Simulation summary

AM05 run on Mg5ZnO6 (magnesium zinc oxide) (No. 12) finished: mean electron mass = 0.31 m_e
PET-OMat-S (machine-learned potential) run on α-NaAlO2 (No. 166), +2.4% biaxial strain parallel to (0001) finished: volume = 10.2 Å³/atom
MACE-MPA-0 (machine-learned potential) run on Ba-Hf-Ni-Al compound BaHfNi4Al6 (No. 191), -1% uniaxial deformation along [1-100] finished: energy relative to the unstrained cell = 0.345 meV/atom, uniaxial stress, positive in tension = -1.363 GPa
PET-OMAD-S (machine-learned potential) run on ordered Ta0.5Nb0.5Fe2In (No. 166), +2.4% biaxial strain parallel to (0001) finished: energy relative to the unstrained cell = 18.23 meV/atom, mean in-plane stress, positive in tension = 8.523 GPa
MS2 run on wurtzite AlN (P63mc), +1% biaxial strain in the (10-10) plane, other dimensions held finished: hole mass (harmonic mean over directions) = 0.637 m_e
PET-MAD-S 1.6 (machine-learned potential) run on Sb2Te3, atomically thin sheet, under an in-plane biaxial strain of +1% (remark: without LO-TO splitting) finished: top optical phonon = 176 cm-1
GGA-PBEsol run on SnSi2 (tin silicide) (No. 74), under 3 GPa pressure finished: volume = 23.1 Å³/atom
GGA-PBEsol run on ordered Ge0.75Si0.25 (No. 187), -1% uniaxial deformation along [0001] finished: volume = 22.0 Å³/atom
GGA-PBE run on ordered Ta0.5Nb0.5VO5 (No. 38), +3% biaxial (001) strain at constant perpendicular cell length finished: theoretical smallest direct gap = 1.760 eV
GGA-PBEsol run on Ni2AgGe (nickel silver germanide) (No. 225) (remark: without LO-TO splitting) finished: top optical phonon = 226 cm-1
GLLB-SC run on Y2PF3 (Cmmm), at 2 GPa (remark: doubtful) finished: hole mass (harmonic mean over directions) = 2.999 m_e
PBE+D3(BJ) run on ε-InSe (No. 187), +2% biaxial (0001) strain at constant perpendicular cell length finished: energy relative to the unstrained cell = 5.100 meV/atom, mean in-plane stress, positive in tension = 1.594 GPa
PET-OMat-S (machine-learned potential) run on MgPb2SSe2 (No. 164) finished: volume = 25.9 Å³/atom
vdW-DF-cx run on beta-NiZn (No. 221) finished: volume = 11.4 Å³/atom; vs experiment: volume 12.30 Å³/atom (diffraction)
GGA-PBE run on Si2GeSn (P3m1), +1% biaxial strain in the (0001) plane finished: energy relative to the unstrained cell = 2.182 meV/atom, mean in-plane stress, positive in tension = 1.442 GPa
vdW-DF-C09 run on calcite-type VBO3 (R-3c), spins alternating (0001) planes finished: largest spin moment on one atom = 1.745 μB, energy relative to the ferromagnetic start = 158.4 meV per V atom
GGA-PBEsol run on rhombohedral perovskite LaAlO3, +3% axial strain along [0001] at fixed cross-section finished: static permittivity = 34.2; vs experiment: unstrained LaAlO3 (R-3c): static permittivity 24 (single crystal, 300 K, at 10 GHz)
GGA-PBE run on PtNi7Si4 (platinum nickel silicide) (No. 25) finished: density of states within about 0.4 eV of the Fermi level = 0.531 states/eV per atom
GW (G0W0@PBE) run on ordered In0.5Al0.5N (No. 187) finished: theoretical band gap = 1.27 eV; vs experiment: In0.5Al0.5N (alloy, wurtzite, P63mc): optical gap 2.56 eV (film, sputtered on sapphire, degenerate n-type 10^20-10^21 cm-3, Burstein-Moss shifted)
MACE-MPA-0+D3(BJ) (machine-learned potential) run on ordered Sn0.25Ge0.25Si0.5O2 (No. 35) finished: bulk modulus = 244 GPa
GGA-PBE run on ScSr2TaO6 (scandium strontium tantalum oxide) (No. 25), +1.5% axial strain along [100] at fixed cross-section (remark: doubtful) finished: longest distance from Ta to its first shell of neighbours = 2.101 Å
MACE-MPA-0 (machine-learned potential) run on LuGaAl2O6 (lutetium gallium aluminum oxide) (No. 146) finished: elastic constant C44 = 88.53 GPa, Poisson's ratio (Hill average) = 0.298, longitudinal speed of sound in a polycrystal = 6.938 km/s, transverse speed of sound in a polycrystal = 3.724 km/s, elastic Debye temperature = 571.9 K
PBE+U run on RbCoGe3O8 (No. 5) finished: lattice constant a = 9.361 Å, lattice constant b = 14.05 Å, lattice constant c = 7.682 Å, β of the conventional cell = 116.8 °
GGA-PBEsol run on ordered CuCrP0.5As0.5 (No. 99) finished: theoretical band gap = 0.00 eV
r²SCAN run on Ag2CO3 (P21/m), -1.6% uniaxial strain along [010] (remark: doubtful) finished: hole mass (harmonic mean over directions) = 1.155 m_e
EAM (force field) run on Ti-Pt-Cu-Al compound TiPtCuAl3 (No. 38), under 6 GPa pressure (remark: doubtful: it relaxed to a cell whose proportions differ from the given one's by over 8%) finished: volume = 14.7 Å³/atom
PBE+D3(BJ) run on KZn2Al2 (I4/mmm) finished: volume = 21.4 Å³/atom
PW91 run on Ti2Nb4C3 (titanium niobium carbide) (No. 164) (remark: doubtful) finished: density of states within about 0.2 eV of the Fermi level = 0.727 states/eV per atom
rSCAN run on ordered MoSe1.5Te0.5, atomically thin sheet (remark: doubtful) finished: ionization energy = 5.67 eV
MACE-MPA-0 (machine-learned potential) run on InGa2BN4 (Cm) finished: energy of formation = -0.25 eV/atom
WC run on ordered YIn0.5Ga0.5O3 (No. 187), +2% axial strain along [1-100] at fixed cross-section finished: mean electron mass = 0.36 m_e
GGA-PBE run on NaCl (sodium chloride) (remark: without LO-TO splitting) finished: top optical phonon = 153 cm-1; vs experiment: NaCl (Fm-3m): highest zone-centre phonon 164 cm⁻¹ (film, far-infrared transmission)